monoclinic Na2MnSiO4 (space group Pc) | HISS | computed largest gap near E_F: 4.528 eV | computed ε(lowest unoccupied) − ε(highest occupied): 4.528 eV | largest local spin magnetic moment μ_spin: 4.277 Bohr magnetons
trigonal MgCd5STe5 (space group P3m1), Bi substituting for S, 1-in-4 replacement | r2SCAN+rVV10 | computed largest gap near E_F: 0.563 eV | computed ε(lowest unoccupied) − ε(highest occupied): 0.214 eV
Ruddlesden–Popper Sr3Ti2O7 (space group I4/mmm), Sc substituting for Ti, 1 in 8 | B1WC (remark: doubtful: the moment doesn't fit the electron count, so bands are partly filled on this k-mesh) | computed largest gap near E_F: 2.571 eV | computed ε(lowest unoccupied) − ε(highest occupied): 0.000 eV | total spin moment per cell: 0.500 Bohr magnetons | largest local spin magnetic moment μ_spin: 0.105 Bohr magnetons; vs experiment: undoped Sr3Ti2O7 (I4/mmm): band gap = 3.22 eV (powder, photoelectrochemical photocurrent spectrum)
trigonal Cd3Hg3S4Se2 (space group P3m1), neutral S vacancy (site 1 of 4), supercell of 36 atoms | GGA-PBEsol (remark: doubtful) | computed largest gap near E_F: 0.224 eV
RbK2SbBr6 (space group R3), S substituting for Br (site 2 of 2), 1 in 18 | r2SCAN+D3(BJ)-ATM | computed largest gap near E_F: 2.677 eV | computed ε(lowest unoccupied) − ε(highest occupied): 0.479 eV
CsSrBiBr6 (space group P312), neutral Bi-on-Br antisite, 27-atom cell | HSE | computed largest gap near E_F: 1.864 eV | computed ε(lowest unoccupied) − ε(highest occupied): 1.864 eV | total spin moment per cell: 2 Bohr magnetons | largest local spin magnetic moment μ_spin: 1.000 Bohr magnetons
Gd2O3 (space group Ia-3), Cd substituting for Gd (site 2 of 2), 1 in 16 | HISS | computed largest gap near E_F: 4.950 eV | total spin moment per cell: 104 Bohr magnetons | largest local spin magnetic moment μ_spin: 6.923 Bohr magnetons; vs experiment: undoped Gd2O3 (Ia-3): band gap = 5.3 eV (approximate)
orthorhombic YMoN3 (space group Ama2), neutral Mo vacancy, supercell of 30 atoms | r²SCAN | computed largest gap near E_F: 0.712 eV